Formula; Space group; System; Functional; Remark; Result; experimental value
AlB2-type ZrB2; P6/mmm, hexagonal; +4.5% shear strain between [0001] and [1-100]; optPBE-vdW; -; lowest optical phonon at the zone centre (negative if imaginary) 405.6 cm⁻¹; -
La2NiP2; I4/mmm, tetragonal; +3% biaxial strain in the (100) plane; DFT-PBEsol; -; lowest optical phonon at the zone centre (negative if imaginary) 58.20 cm⁻¹; -
TaCu5; Cmmm, orthorhombic; -; optB88-vdW; -; density of states within about 0.2 eV of the Fermi level 0.615 states/eV per atom; -
NbTi3C2N2; I4/mmm; -; GFN1-xTB (tight binding); without LO-TO splitting; highest zone-center phonon 699 cm⁻¹; -
CaZrO3; R3c, rhombohedral; -; SCAN; doubtful: it includes the strain energy of another functional's geometry; formation energy -3.67 eV per atom; CaZrO3 (Pnma): formation enthalpy -1776 kJ/mol, or -3.682 eV/atom (powder, 298.15 K, hydrofluoric acid solution calorimetry)
2H-VTe2; P63/mmc; on the lattice of MoTe2; TM; -; "density of states within about 0.2 eV of the Fermi level 0.302 states/eV per atom; spin polarisation near the Fermi level 9.29 %; largest spin moment on one atom 0.959 μB"; -
ScGaN2; R-3m, rhombohedral; -; PET-OMat-S (machine-learned potential); without LO-TO splitting; highest zone-center phonon 615 cm⁻¹; -
Ca3AlO; Pm-3m, cubic; -; DFT-HSE06; without LO-TO splitting; highest zone-center phonon 282 cm⁻¹; -
Ti2WNi; P4/mmm, tetragonal; -; DFT-PBEsol; -; formation energy -0.22 eV per atom; -
TlSbF6; C2/m, monoclinic; -; DFT-PBEsol; -; volume 19.4 Å³ per atom; -
cubic AlSb; -; -0.75% biaxial strain in the (110) plane; AM05; -; "energy relative to the unstrained cell 1.135 meV/atom; mean in-plane stress, positive in tension -0.840 GPa"; -
Ga4Al2As5Sb; P3m1, trigonal; -; PET-OMat-S (machine-learned potential); -; volume 24.8 Å³ per atom; -
TaNiSi; F-43m, cubic; -1% biaxial strain in the (001) plane; DFT-HSE06; -; lowest optical phonon at the zone centre (negative if imaginary) 237.7 cm⁻¹; -
SmNi2P2; Fmmm, orthorhombic; +2% biaxial strain in the (001) plane; DFT-PBEsol; -; magnetic moment 0.00 μB per atom; -
ScZnPO; P4/nmm, tetragonal; -; DFT-r2SCAN; -; electron effective mass 1.25 electron masses; -
Ga2PSb; P3m1; -0.5% uniaxial strain along [1-100]; HISS; doubtful; computed smallest direct gap 0.226 eV; -